Computed values

Co3InSn2 (P4mm, #99) by LDA (remark: doubtful: it includes the strain energy of another functional's geometry) → formation enthalpy 0.15 eV/atom
PbRhF6 (R-3, #148), using the SnRhF6 cell parameters by GGA-PBEsol → net magnetization 0.12 μB per atom
C10H22 (P-1), at 1.5 GPa by mBJ (remark: doubtful) → harmonic average of the effective mass of holes over crystal directions 4.243 m₀
RuCu2O5 (I4mm), -2.4% biaxial strain in the (001) plane by r2SCAN+D3(BJ) → theoretical VBM–CBM gap 0.00 eV
Sc4Ru2NiGa (R-3m) by SevenNet-0 (machine-learned potential) → formation enthalpy -0.61 eV/atom
Ba2HfGeO6 (P4/mmm), +2% uniaxial strain along [100] by GGA-PBEsol → cell volume per atom 13.3 Å^3/atom
Sr2Mn3Bi2O2 (I4/mmm, #139), ferromagnetic by GGA-PBEsol → length of lattice vector a 4.036 Å, cell length c 20.42 Å, D_calc 7.887 g/cc, average nearest-neighbor distance ⟨dNN⟩ 2.434 Å; vs experiment: Sr2Mn3Bi2O2 (I4/mmm): a = 4.28 Å
Mg2HgZnS4 (R3m), on the lattice of Cd2HgZnS4 by HSE → theoretical lowest direct bandgap 1.929 eV
Pb4Sn4SeTe7 (R3m), at 3 GPa by GGA-PBEsol → theoretical VBM–CBM gap 0.00 eV
Sr3Pd3Ga2Sn (Imm2) by optB88-vdW (remark: doubtful: it includes the strain energy of another functional's geometry) → formation enthalpy -0.63 eV/atom
Ba2IrZnS6 (Fm-3m) by MACE-MPA-0 (machine-learned potential) → formation enthalpy -0.82 eV/atom
HfSn2S6 (P-31m) by PBE0 → theoretical VBM–CBM gap 2.26 eV
Al2SSe2 (I4_1md, #109) by GGA-PBEsol → B0 28 GPa
Yb2AgAuIn4 (Amm2), -1.5% uniaxial strain along [010] by GGA-PBEsol (remark: doubtful: the average over energy may be far from the value at the Fermi level itself, and can even change the other way) → electronic density of states near the Fermi level (within about 0.2 eV) 2.073 states/eV per atom
SeO3 (P6_322, #182) by HSE → theoretical VBM–CBM gap 0.31 eV
Ag2In2GaSn3 (C222, #21), +1% (100) biaxial strain by LDA → theoretical VBM–CBM gap 0.00 eV